Calculated properties

Formula, Space group, Case, Method, Remark, Result, measured
ordered PtS0.5Se1.5, "P3m1, trigonal", "I-for-Se substitution (I(Se)) (site 3 of 3), I doping level: 8.33%", PBE+D3(BJ), -, lattice constant a 3.745 Å; lattice constant c 9.658 Å; mean distance from the doped site to its 3 nearest neighbours 2.700 Å; change in volume per atom 2.674 %, -
K2Au2GeSe4, Fddd, "(010) surface, 7.0 Å film", DFT-LDA, doubtful: it includes the strain energy of another functional's geometry, surface energy 0.2 J/m2, -
Ta2CN, P3m1, "(11-20) surface, 4.8 Å film", DFT-LDA, -, work function 4.1 eV, -
Zn2CdHg3Te6, "Cm, monoclinic", -, r2SCAN meta-GGA, -, formation energy -0.4 eV/atom, -
fergusonite LaNbO4, C2/c, -, DFT (PBEsol), -, lattice constant a 7.249 Å; lattice constant b 11.43 Å; lattice constant c 5.158 Å, "a = 7.358, b = 11.538, c = 5.213 Å (single crystal, single-crystal X-ray diffraction, on the paper's own axes)"
rock-salt InN, Fm-3m, "neutral In vacancy, 32-atom cell, In-rich", PBE+D4, doubtful: it includes the strain energy of another functional's geometry, formation energy 4.0 eV, -
SrScSi4, I-4m2, "(100) surface, 6.3 Å film", r2SCAN meta-GGA, doubtful, density of states within about 0.2 eV of the Fermi level 0.427 states/eV per atom, -
body-centered cubic Nb, -, "(110) facet, film thickness 4.6 Å", DFT (PBEsol), -, density of states within about 0.2 eV of the Fermi level 1.361 states/eV per atom, -
TaV4, -, "(110) film, about 8 Å thick ({321} on the underlying cubic axes), with Ti for the outermost V", DFT (PBEsol), -, calculated band gap 0.0 eV, -
Ga7P4Sb3, "R3, rhombohedral", -, r2SCAN+SOC, -, elastic constant C44 41.40 GPa; highest zone-centre vibration of the computed cell 360.9 cm⁻¹; Poisson's ratio (Hill average) 0.230; Vickers hardness (empirical estimate) 6.982 GPa; longitudinal speed of sound in a polycrystal 5.173 km/s; transverse speed of sound in a polycrystal 3.064 km/s, -
rock salt HfN, "Fm-3m, cubic", "(001) facet, film thickness 11.3 Å", revPBE, doubtful: it includes the strain energy of another functional's geometry, surface energy 1.4 J/m2, -
Ta3VO8, "C222, orthorhombic", -, SevenNet-0 (machine-learned potential), doubtful: it relaxed to a cell whose proportions differ from the given one's by over 8%, shear modulus (Hill average) 27.61 GPa; Young's modulus (Hill average) 77.45 GPa; highest zone-centre vibration of the computed cell 650.2 cm⁻¹; Poisson's ratio (Hill average) 0.403; longitudinal speed of sound in a polycrystal 4.734 km/s; transverse speed of sound in a polycrystal 1.911 km/s, -
WTiN2, P-3m1, "(10-10) surface, 7.4 Å film", DFT (PBEsol), doubtful: it includes the strain energy of another functional's geometry, surface energy 2.4 J/m2, -
NiB, Cmcm, "(001) surface, 5.9 Å film", DFT (PBEsol), -, surface energy 2.8 J/m2, -
NaYF4, R-3m, "(11-20) surface, 3.8 Å film", DFT-LDA, -, mean distance to the nearest neighbour 2.125 Å; distance between the film's outermost nuclei 2.375 Å; shortest distance between two atoms 2.089 Å, -
InGa3Al2N6, "P-4m2, tetragonal", "Sc-for-In substitution (Sc(In)), substitution level 1/4", HSE06 hybrid DFT, -, calculated widest gap near the Fermi level 2.759 eV; calculated gap between filled and empty levels 2.759 eV, -
Ag2Cr3Se6Te, "P-62m, hexagonal", -, r2SCAN meta-GGA, -, density of states within about 0.4 eV of the Fermi level 0.389 states/eV per atom; spin polarisation near the Fermi level 27.62 %; largest spin moment on one atom 2.617 μB, -
CSi3, P3m1, "(11-20) surface, 11.8 Å film", DFT (PBEsol), -, density of states within about 0.2 eV of the Fermi level 0.186 states/eV per atom, -
rock salt ZrN, "Fm-3m, cubic", "(001) facet, film thickness 13.7 Å", DFT (PBEsol), -, work function 2.4 eV, ZrN (Fm-3m): work function = 3.9 eV
RhNiAl2, "P4/mmm, tetragonal", -, DFT (PBEsol), -, volume 13 Å³/atom, -
In2AlAs3, I-4m2, "(100) surface, 8.5 Å film", DFT (PBEsol), -, electron affinity 4.1 eV, -
ZrSiC2, "P3m1, trigonal", "Sc-for-Zr substitution (Sc(Zr)) (site 1 of 2), substitution level 1/8", PET-MAD-S 1.6 (machine-learned potential), -, substitution energy 0.6 eV, -
BaTeS2, P-421m, "(100) surface, 7.2 Å film", HSE06@PBE, -, ionization potential 6.0 eV, -
rhombohedral GeSe, "R3m, rhombohedral", "neutral Ge-site vacancy (V(Ge)), simulation box of 32 atoms", DFT (PBEsol), -, mean outward shift of the defect site's first shell of neighbours 0.021 Å; largest shift of a host atom 0.119 Å, -